Simulation summary

Compound & Symmetry & System & Functional & Atomic volume [A^3/atom] & observed \\
\hline
orthorhombic Pb2SbNbO6 & Amm2 & +2% biaxial strain in the (010) plane & DFT (PBE) & 19.9 & - \\
4H-Ge & - & - & r2SCAN meta-GGA & 22.9 & Ge (Fd-3m): volume = 22.63 Å³/atom (diffraction) \\
M'-YTaO4 & - & - & DFT-LDA & 11.7 & volume = 12.25 Å³/atom (diffraction) \\
monoclinic In5GaAl2N6Sb2 & Pm & - & DFT (PBEsol) & 16.8 & - \\